Simulation summary

Task: estimate the MACE-MPA-0 (machine-learned potential) result for monoclinic Mg2GeO2Se2 (space group Cm).
Answer: volume per atom 21 A^3/atom

Q: What does DFT (PBEsol) give for monoclinic Sr3Ge2As4 (space group P21/c) ((001) plane strained biaxially by +2%)?
A: The volume per atom is 27 A^3/atom.
In experiments on unstrained Sr3Ge2As4 (P21/c), the volume is 27.21 Å³/atom (diffraction).

Task: estimate the DFT (PBE) result for zinc-blende gallium(III) phosphide (space group F-43m).
Answer: volume per atom 21 A^3/atom
Measurements on it find a volume of 20.24 Å³/atom (diffraction).

Q: What does DFT-LDA give for BiSb3Se6 (space group R3m) (-3% biaxial strain in the (0001) plane)?
A: The volume per atom is 25 A^3/atom.

Q: What does r2SCAN meta-GGA give for monoclinic ordered Ta0.5Nb0.5Al3 (space group C2/m) (ε_[001] = +2.4%, uniaxial)?
A: The volume per atom is 16 A^3/atom.

Task: estimate the DFT (PBE) result for CaCuOS (space group Pmmm) (at 10 GPa).
Answer: volume per atom 15 A^3/atom

Q: What does GFN1-xTB (tight binding) give for trigonal Al3PAs2 (space group P3m1) ((0001) plane strained biaxially by +0.5%)?
A: The volume per atom is 22 A^3/atom.

Q: What does DFT (PBEsol) give for tetragonal Pb3SnNb2O9 (space group P4/mmm)?
A: The volume per atom is 13 A^3/atom.

Q: What does PET-OMAD-S (machine-learned potential) give for monoclinic In2Ga3B3N8 (space group Pm)?
A: The volume per atom is 10 A^3/atom.

Task: estimate the DFT-LDA result for tetragonal zinc aluminum selenide (space group I-4) (ε_[001] = -3%, uniaxial).
Answer: volume per atom 23 A^3/atom
Experimentally, unstrained ZnAl2Se4 (I-4) has a volume of 23.58 Å³/atom (diffraction).

Q: What does PET-MAD-S 1.6 (machine-learned potential) give for monoclinic Ge9Si2C5 (space group Pm)?
A: The volume per atom is 16 A^3/atom.

Task: estimate the DFT (PBE) result for rock-salt manganese(II) sulfide (external pressure of 6 GPa) (remark: not the ground state).
Answer: volume per atom 15 A^3/atom
When MnS (Fm-3m) at ambient pressure is measured, the volume is 17.82 Å³/atom (diffraction).

Q: What does Stillinger-Weber (force field) give for CdHgSTe (space group R3m) (at 0.5 GPa)?
A: The volume per atom is 29 A^3/atom.

Task: estimate the Stillinger-Weber (force field) result for orthorhombic Zn5S3SeTe (space group C222).
Answer: volume per atom 22 A^3/atom

Task: estimate the MACE-MPA-0 (machine-learned potential) result for HgZnTe2 (space group R3m) (+1.2% biaxial strain in the (11-20) plane).
Answer: volume per atom 34 A^3/atom

Q: What does PET-OMAD-S+D3(BJ) (machine-learned potential) give for cubic silicon dioxide (space group Fd-3m) ((111) plane strained biaxially by -1%)?
A: The volume per atom is 17 A^3/atom.
Experiment gives unstrained SiO2 (Fd-3m) a volume of 15.04 Å³/atom (diffraction).

Q: What does DFT (PBEsol) give for InPO4 (space group P3121)?
A: The volume per atom is 14 A^3/atom.
When InPO4 (Cmcm) is measured, the volume is 11.75 Å³/atom (diffraction).

Q: What does PET-OMat-S (machine-learned potential) give for Cs2CuInBr6 (space group I4/mmm) (+0.75% biaxial strain in the (110) plane)?
A: The volume per atom is 36 A^3/atom.

Q: What does DFT (PBEsol) give for tetragonal TaTiAl2 (space group I4/mmm)?
A: The volume per atom is 16 A^3/atom.

Q: What does PET-MAD-S 1.6+D3(BJ) (machine-learned potential) give for CaZnNI (space group R3m)?
A: The volume per atom is 19 A^3/atom.

Q: What does DFT (PBE) give for alpha-silicon nitride (space group P31c) (ε_[11-20] = +0.8%, uniaxial)?
A: The volume per atom is 11 A^3/atom.
In the lab, unstrained Si3N4 (P31c) shows a volume of 10.49 Å³/atom (diffraction).

Q: What does DFT (PBEsol) give for monoclinic InGaAl4N6 (space group Cm) (ε_[100] = -0.75%, uniaxial)?
A: The volume per atom is 11 A^3/atom.

Task: estimate the PBE+D3(BJ) result for Bi2Te3-type diindium tritelluride (space group R-3m) ((0001) plane strained biaxially by -1.2%).
Answer: volume per atom 30 A^3/atom
In the lab, unstrained In2Te3 (F-43m) shows a volume of 35.18 Å³/atom (diffraction).

Q: What does CHGNet 0.3.0 (machine-learned potential) give for rhombohedral HfCrCN (space group R3m) (external pressure of 5 GPa)?
A: The volume per atom is 10 A^3/atom.